DFT results

NaBrO3 (space group P213) by r²SCAN+rVV10 => isotropic modulus of rigidity 20.4 GPa, Young's modulus of a randomly oriented polycrystal 51.6 GPa, isotropic Poisson's ratio 0.267, second-order elastic constant C11 70.7 GPa, second-order elastic constant C12 20.1 GPa, second-order elastic constant C13 20.1 GPa; vs expt.: shear modulus = 16.69 GPa (cubic, single crystal, 300 K, Hill average of single-crystal constants, adiabatic, ultrasonic pulse), Poisson's ratio = 0.265 (cubic, single crystal, 298 K, Hill average of single-crystal constants, adiabatic, ultrasonic pulse), C11 = 55.7 GPa (single crystal, 298 K, ultrasonic), C12 = 17.1 GPa (at 298 K, by ultrasonic pulse superposition)
ZnTm (space group Pm-3m, cubic) by OFR2 => isotropic modulus of rigidity 40.5 GPa, Young's modulus of a randomly oriented polycrystal 103 GPa, isotropic Poisson's ratio 0.273, second-order elastic constant C11 110 GPa, second-order elastic constant C12 58.3 GPa, second-order elastic constant C13 58.3 GPa; vs expt.: shear modulus = 38.1 GPa (single crystal, 300 K, Hill average of measured single-crystal elastic constants), Young's modulus = 97 GPa (single crystal, 300 K, Hill average of measured single-crystal elastic constants), Poisson's ratio = 0.27 (single crystal, 300 K, Hill average of measured single-crystal elastic constants), C11 = 103.03 GPa (300 K), C12 = 55.2 GPa (at 300 K)
V4GaS8 (space group F-43m, cubic) by SCAN => isotropic modulus of rigidity 49.7 GPa, Young's modulus of a randomly oriented polycrystal 124 GPa, isotropic Poisson's ratio 0.244, second-order elastic constant C11 138 GPa, second-order elastic constant C12 51.8 GPa, second-order elastic constant C13 51.8 GPa
spinel Sn3N4 (space group Fd-3m) by SCAN => isotropic modulus of rigidity 107 GPa, Young's modulus of a randomly oriented polycrystal 269 GPa, isotropic Poisson's ratio 0.257, second-order elastic constant C11 280 GPa, second-order elastic constant C12 137 GPa, second-order elastic constant C13 137 GPa; vs expt.: shear modulus = 64 GPa (γ, spinel, nanoindentation)
lanthanum calcium oxoborate (space group Cm, monoclinic) by DFT (r2SCAN) => isotropic modulus of rigidity 41.3 GPa, Young's modulus of a randomly oriented polycrystal 109 GPa, isotropic Poisson's ratio 0.322, second-order elastic constant C11 159 GPa, second-order elastic constant C12 68.9 GPa, second-order elastic constant C13 83.9 GPa
Bi2ZnB2O7 (space group Pba2) by DFT (r2SCAN) => isotropic modulus of rigidity 48.9 GPa, isotropic Poisson's ratio 0.295, second-order elastic constant C12 64.9 GPa, second-order elastic constant C13 72.3 GPa, second-order elastic constant C33 179 GPa, second-order elastic constant C44 58.6 GPa
cubic cadmium difluoride by HSEsol => isotropic modulus of rigidity 35.1 GPa, Young's modulus of a randomly oriented polycrystal 95.6 GPa, isotropic Poisson's ratio 0.363, second-order elastic constant C11 198 GPa, second-order elastic constant C12 76.0 GPa, second-order elastic constant C13 76.0 GPa; vs expt.: shear modulus = 33 GPa, Poisson's ratio = 0.36 (fluorite, 295 K, Hill average of single-crystal constants, ultrasonic pulse), C11 = 184 GPa (fluorite, single crystal, 295 K), C12 = 66.2 GPa (fluorite, single crystal, 295 K)
xenotime thulium(III) phosphate by hybrid DFT (HSE06) => isotropic modulus of rigidity 73.5 GPa, Young's modulus of a randomly oriented polycrystal 191 GPa, isotropic Poisson's ratio 0.296, second-order elastic constant C11 287 GPa, second-order elastic constant C12 31.9 GPa, second-order elastic constant C13 104 GPa; vs expt.: Young's modulus = 162 GPa (polycrystal, 98% dense), Poisson's ratio = 0.303 (polycrystal, 98% dense)
Cs2W3O12Te (space group P63, hexagonal) by BEEF-vdW => isotropic modulus of rigidity 23.5 GPa, Young's modulus of a randomly oriented polycrystal 59.8 GPa, isotropic Poisson's ratio 0.269, second-order elastic constant C11 122 GPa, second-order elastic constant C12 52.6 GPa, second-order elastic constant C13 22.1 GPa
L12 ScAl3 (space group Pm-3m) by r²SCANh => isotropic modulus of rigidity 82.4 GPa, Young's modulus of a randomly oriented polycrystal 192 GPa, isotropic Poisson's ratio 0.166, second-order elastic constant C11 204 GPa, second-order elastic constant C12 41.9 GPa, second-order elastic constant C13 41.9 GPa; vs expt.: shear modulus = 68 GPa, Young's modulus = 164.2 GPa (polycrystal, ultrasonic pulse echo), Poisson's ratio = 0.22 (L1_2, 298 K)
SrIn2As2 (space group P63/mmc) by PBE0 => isotropic modulus of rigidity 33.6 GPa, Young's modulus of a randomly oriented polycrystal 82.6 GPa, isotropic Poisson's ratio 0.228, second-order elastic constant C11 98.0 GPa, second-order elastic constant C12 27.3 GPa, second-order elastic constant C13 27.2 GPa
Zr2SnC MAX phase (space group P63/mmc) by vdW-DF2 => isotropic modulus of rigidity 68.4 GPa, Young's modulus of a randomly oriented polycrystal 170 GPa, isotropic Poisson's ratio 0.243, second-order elastic constant C11 197 GPa, second-order elastic constant C12 63.2 GPa, second-order elastic constant C13 67.6 GPa; vs expt.: Young's modulus = 178 GPa
chalcopyrite AGS (space group I-42d, tetragonal) by vdW-DF2 => isotropic modulus of rigidity 17.5 GPa, Young's modulus of a randomly oriented polycrystal 47.0 GPa, isotropic Poisson's ratio 0.342, second-order elastic constant C11 67.8 GPa, second-order elastic constant C12 42.1 GPa, second-order elastic constant C13 41.9 GPa; vs expt.: shear modulus = 19 GPa, Young's modulus = 52 GPa, Poisson's ratio = 0.37, C11 = 86.5 GPa (chalcopyrite), C12 = 58.4 GPa (tetragonal, single crystal, 298 K), C13 = 59.2 GPa (tetragonal, single crystal, 298 K)
spinel cadmium selenochromite by HSEsol => isotropic modulus of rigidity 30.3 GPa, Young's modulus of a randomly oriented polycrystal 80.6 GPa, isotropic Poisson's ratio 0.330, second-order elastic constant C11 106 GPa, second-order elastic constant C12 65.5 GPa, second-order elastic constant C13 65.5 GPa
matlockite-type BaClF (space group P4/nmm) by r²SCAN+D4 => isotropic modulus of rigidity 21.3 GPa, Young's modulus of a randomly oriented polycrystal 55.7 GPa, isotropic Poisson's ratio 0.306, second-order elastic constant C11 78.7 GPa, second-order elastic constant C12 27.0 GPa, second-order elastic constant C13 38.2 GPa; vs expt.: C11 = 71.9 GPa (sound velocities), C12 = 28.2 GPa (sound velocities), C13 = 31.9 GPa (sound velocities)
MAX-phase V2GeC by revPBE => isotropic modulus of rigidity 99.1 GPa, Young's modulus of a randomly oriented polycrystal 250 GPa, isotropic Poisson's ratio 0.261, second-order elastic constant C11 286 GPa, second-order elastic constant C12 113 GPa, second-order elastic constant C13 125 GPa